Compound; Symmetry; Theory; Result; measured
α-Mg3Sb2; -; SevenNet-0 (machine-learned potential); "G_Hill 15.16 GPa; Young's modulus (Voigt–Reuss–Hill average) 40.43 GPa; C11 59.83 GPa; C12 35.17 GPa; C13 28.71 GPa; C33 60.36 GPa"; shear modulus = 15.7 GPa (resonant ultrasound spectroscopy), Young's modulus = 41 GPa (approximate value)
LiNbO3-type MgSiO3; -; rigid-ion Morse (force field); "G_Hill 93.31 GPa; Young's modulus (Voigt–Reuss–Hill average) 243.6 GPa; C11 423.4 GPa; C12 174.9 GPa; C13 97.73 GPa; C33 323.8 GPa"; "MgSiO3 (enstatite, orthorhombic pyroxene): shear modulus = 75.7 GPa (298 K, isotropic average); MgSiO3 (phase not stated): Young's modulus = 90 GPa (ceramic)"
F6 Ni1 Ti1; Fm-3m; PBE+U; "G_Hill 33.65 GPa; Young's modulus (Voigt–Reuss–Hill average) 88.40 GPa; C11 193.0 GPa; C12 22.12 GPa; C44 15.91 GPa; maximum atom-resolved spin moment 1.820 μ_B"; -
Cl3 Hg1 K1; Pm-3m; PBE; "G_Hill 8.77 GPa; Young's modulus (Voigt–Reuss–Hill average) 23.90 GPa; C11 46.93 GPa; C12 20.25 GPa; C44 6.58 GPa; Hill-averaged Poisson ratio 0.363"; -
Pd; Fm-3m; GFN1-xTB (tight binding); "G_Hill 8.46 GPa; Young's modulus (Voigt–Reuss–Hill average) 24.90 GPa; C11 151.0 GPa; C12 148.5 GPa; C44 22.55 GPa; Hill-averaged Poisson ratio 0.472"; shear modulus = 43 GPa (polycrystal, coarse-grained, fully dense), Young's modulus = 121 GPa, C11 = 234.1 GPa (0 K, adiabatic), C12 = 176.1 GPa (fcc, 0 K), C44 = 71.37 GPa (single crystal, 293 K, ultrasonic), Poisson's ratio = 0.39 (fcc, 298 K, annealed)
Al1 Ga1 In6 N8; P3m1; GFN1-xTB (tight binding); "G_Hill 33.03 GPa; Young's modulus (Voigt–Reuss–Hill average) 87.33 GPa; C11 130.1 GPa; C12 60.27 GPa; C13 52.58 GPa; C33 145.2 GPa"; -
Co2Au3; R-3m; MACE-MPA-0 (machine-learned potential); "G_Hill 39.95 GPa; Young's modulus (Voigt–Reuss–Hill average) 110.1 GPa; C11 217.2 GPa; C12 139.5 GPa; C13 108.3 GPa; C33 217.3 GPa"; -
Hf1 N3 Ti1 Zr1; P-6m2; PET-OMAD-S (machine-learned potential); "G_Hill 142.7 GPa; Young's modulus (Voigt–Reuss–Hill average) 357.9 GPa; C11 450.1 GPa; C12 153.3 GPa; C13 120.1 GPa; C33 496.6 GPa"; -